Computed values

[DFT-LDA] CaZnO2 (space group Pnma): computed maximum gap around the Fermi energy = 2.103 eV, computed ε(lowest unoccupied) − ε(highest occupied) = 2.103 eV
[rev-vdW-DF2] W2Mo2S5Te3 (space group Pm), neutral W-on-Mo antisite (next to 4 S and 2 Te), 24-atom cell: computed maximum gap around the Fermi energy = 0.616 eV, computed ε(lowest unoccupied) − ε(highest occupied) = 0.616 eV
[r2SCAN meta-GGA] Mg3HgSe4 (magnesium mercury selenide) (space group P-43m, #215), arsenic dopant on a selenium site (As_Se), sublattice concentration 1/16: computed maximum gap around the Fermi energy = 1.576 eV, computed ε(lowest unoccupied) − ε(highest occupied) = 0.000 eV
[DFT (PBEsol)] CuAlSnSe4 (copper aluminum tin selenide) (space group I-4, #82), sulfur dopant on a selenium site (S_Se), sublattice concentration 1/20: computed maximum gap around the Fermi energy = 0.477 eV, computed ε(lowest unoccupied) − ε(highest occupied) = 0.477 eV [observed: undoped CuAlSnSe4 (tetragonal): band gap = 1.9 eV]
[r2SCAN meta-GGA] MgZnO2 (magnesium zinc oxide) (space group Cmmm, #65), nitrogen dopant on an oxygen site (N_O) (site 3 of 4), sublattice concentration 1/12 (remark: doubtful: the moment doesn't fit the electron count, so bands are partly filled on this k-mesh): computed maximum gap around the Fermi energy = 2.102 eV, computed ε(lowest unoccupied) − ε(highest occupied) = 0.000 eV [observed: Mg0.5Zn0.5O (alloy): band gap = 4.5 eV (film)]
[DFT (PBEsol)] Al3B2As5 (space group Cm, #8), germanium dopant on an arsenic site (Ge_As) (next to 2 Al and 2 B), sublattice concentration 1/25: computed maximum gap around the Fermi energy = 0.504 eV, computed ε(lowest unoccupied) − ε(highest occupied) = 0.000 eV
[HSE06 hybrid DFT] β-gallium sesquioxide (space group C2/m, #12), nickel dopant on a gallium site (Ni_Ga) (4-fold site), sublattice concentration 1/12: computed maximum gap around the Fermi energy = 3.042 eV, computed ε(lowest unoccupied) − ε(highest occupied) = 3.042 eV, total magnetic moment per cell = 3 μ_B, highest spin magnetic moment among all atomic sites = 2.068 μ_B [observed: undoped Ga2O3 (monoclinic, C2/m): band gap = 4.9 eV]
[DD-RSH-CAM] half-Heusler TiPtGe, vanadium dopant on a germanium site, 25% V doping (remark: doubtful): computed maximum gap around the Fermi energy = 0.282 eV, computed ε(lowest unoccupied) − ε(highest occupied) = 0.000 eV, total magnetic moment per cell = 3 μ_B
[DFT (PBEsol)] SnSi2N4 (space group Cc): computed maximum gap around the Fermi energy = 2.104 eV, computed ε(lowest unoccupied) − ε(highest occupied) = 2.104 eV
[DD-PBE0] Ga2GeO5 (space group Pnnm): computed maximum gap around the Fermi energy = 5.801 eV, computed ε(lowest unoccupied) − ε(highest occupied) = 5.801 eV
[HSE06 hybrid DFT] Cs2IrPdO6 (space group P-3m1), neutral O vacancy, 30-atom cell (remark: not the ground state): computed maximum gap around the Fermi energy = 0.596 eV, computed ε(lowest unoccupied) − ε(highest occupied) = 0.596 eV, total magnetic moment per cell = 7 μ_B, highest spin magnetic moment among all atomic sites = 1.351 μ_B
[GW (G0W0@HSE06)] silver tetrathioarsenate (space group Pmn2_1, #31), iridium dopant on an arsenic site (Ir_As), sublattice concentration 1/4 (remark: doubtful): computed maximum gap around the Fermi energy = 1.302 eV, computed ε(lowest unoccupied) − ε(highest occupied) = 1.302 eV
[HISS] CuSO3 (space group C2/m, #12), selenium dopant on an oxygen site (Se_O) (2-fold site), sublattice concentration 1/18 (remark: doubtful): computed maximum gap around the Fermi energy = 3.123 eV
[WC] K2NaLiTe2 (potassium sodium lithium telluride) (space group P-4m2, #115), neutral tellurium vacancy (V_Te), cell size N_atoms = 24: computed maximum gap around the Fermi energy = 1.124 eV, computed ε(lowest unoccupied) − ε(highest occupied) = 0.676 eV
[r2SCAN+D3(BJ)-ATM] orthorhombic perovskite strontium zirconium trioxide (space group Pnma, #62), bismuth dopant on a strontium site (Bi_Sr), sublattice concentration 1/8: computed maximum gap around the Fermi energy = 2.693 eV, computed ε(lowest unoccupied) − ε(highest occupied) = 1.230 eV
[B3PW91] ferroelectric lithium metaniobate: computed maximum gap around the Fermi energy = 5.330 eV, computed ε(lowest unoccupied) − ε(highest occupied) = 5.330 eV [observed: band gap = 4.0 eV (approximate value)]
[TASK] B5N2P2As (space group I-4m2, #119), selenium dopant on a phosphorus site (Se_P), 10% Se doping: computed maximum gap around the Fermi energy = 0.511 eV, computed ε(lowest unoccupied) − ε(highest occupied) = 0.000 eV
[r2SCAN meta-GGA] digallium pentatelluride (space group I4/m, #87), scandium dopant on a tellurium site (Sc_Te) (3-fold site), sublattice concentration 1/20: computed maximum gap around the Fermi energy = 0.296 eV, computed ε(lowest unoccupied) − ε(highest occupied) = 0.296 eV [observed: Ga2Te5 (I4/m): smallest direct gap = 1.36 eV (film, optical absorption corrected for scattering)]
[HSE06 hybrid DFT] InGa4Al3N8 (indium gallium aluminum nitride) (space group Cm, #8), neutral nitrogen vacancy (V_N) (site 2 of 8), cell size N_atoms = 32: computed maximum gap around the Fermi energy = 1.865 eV, computed ε(lowest unoccupied) − ε(highest occupied) = 0.495 eV, total magnetic moment per cell = 1 μ_B, highest spin magnetic moment among all atomic sites = 0.059 μ_B
[M06-2X] Hf2SnS5Se (space group P3m1, #156): computed maximum gap around the Fermi energy = 3.763 eV, computed ε(lowest unoccupied) − ε(highest occupied) = 3.763 eV
[r2SCAN meta-GGA] SrHfV2O8 (space group C2/m), N substituting for O (site 2 of 3), 1 in 32 (remark: doubtful): computed maximum gap around the Fermi energy = 1.814 eV
[M05] Ga6NP3As2 (space group Pm, #6) (remark: doubtful): computed maximum gap around the Fermi energy = 0.875 eV, computed ε(lowest unoccupied) − ε(highest occupied) = 0.875 eV
[r2SCAN meta-GGA] Y2GeCl2, neutral chlorine antisite on the germanium site (Cl_Ge) in a sheet, cell size N_atoms = 45: computed maximum gap around the Fermi energy = 0.478 eV, computed ε(lowest unoccupied) − ε(highest occupied) = 0.000 eV
[HSE06 hybrid DFT] CuSi2P3 (space group Cc), Ge substituting for P (site 3 of 3), 1 in 18: computed maximum gap around the Fermi energy = 0.801 eV, computed ε(lowest unoccupied) − ε(highest occupied) = 0.000 eV